{"compound": "Ir2As", "space_group": "No. 225", "method": "isotropic Eliashberg theory in r²SCAN", "isotropic Eliashberg Tc (r2SCAN) [K]": 0.0}
{"compound": "Ba2HfTiO6", "space_group": "Fm-3m", "method": "an independent-particle absorption spectrum (r²SCAN, shifted to HSE06's gap)", "optical anisotropy Δn (589 nm)": 0.000, "refractive index n (λ = 589 nm)": 2.20, "computed blueshift of the optical absorption onset from the electronic band gap [eV]": 0.15}
{"compound": "Bi2CdHfO6", "space_group": "R3", "system": "compare: mixture", "method": "BEEF-vdW", "BEEF-vdW formation energy [eV/atom]": -1.855, "BEEF-vdW ensemble standard deviation of the formation energy [eV/atom]": 0.217, "uncertainty in the energy above the competing-phase mixture [meV per atom]": 23, "fraction of the ensemble in which it is lower in energy than the mixture of competing phases [%]": 18}
{"compound": "ordered GeTe0.5Se0.5", "space_group": "No. 160", "system": "gap: G0W0, wavelength: 1064, thickness: 500", "method": "r2SCAN", "computed Kane energy at the minimum direct band gap [eV]": 2.31}
{"compound": "Hf2BCl2", "space_group": "No. 166", "method": "r²SCAN+rVV10", "enthalpy of formation [eV/atom]": -1.48}
{"compound": "Li4Si2B2O9", "space_group": "No. 1", "method": "r2SCAN", "calculated density [g/cc]": 2.73, "energy above the convex hull of competing phases [meV per atom]": 53, "atomisation energy per atom [eV/atom]": 5.81}
{"compound": "TlCl (thallium chloride)", "space_group": "No. 65", "experimental value": "TlCl (Pm-3m): electronic permittivity 4.76 (293 K)", "method": "r2SCAN", "electronic part of the relative permittivity at the r²SCAN level": 4.58}
{"compound": "Ba6N3HI2", "space_group": "P-3m1", "method": "r²SCAN+rVV10", "enthalpy of formation [eV/atom]": -1.11}
{"compound": "BaZrN2", "space_group": "No. 166", "experimental value": "BaZrN2 (P4/nmm): band gap 1.97 eV (polycrystal, optical absorption edge)", "method": "HSE06", "computed energy gap [eV]": 0.45}
{"compound": "Li2SnO3 (lithium stannate)", "space_group": "No. 12", "method": "HSE06", "enthalpy of formation [eV/atom]": -1.91}
{"compound": "CaPbSb2Br4", "space_group": "P3m1", "method": "r²SCAN+rVV10", "calculated density [g/cc]": 4.91, "energy above the convex hull of competing phases [meV per atom]": 48, "atomisation energy per atom [eV/atom]": 3.31}
{"compound": "FrUTaO6", "space_group": "No. 4", "method": "PBEsol", "calculated density [g/cc]": 7.80}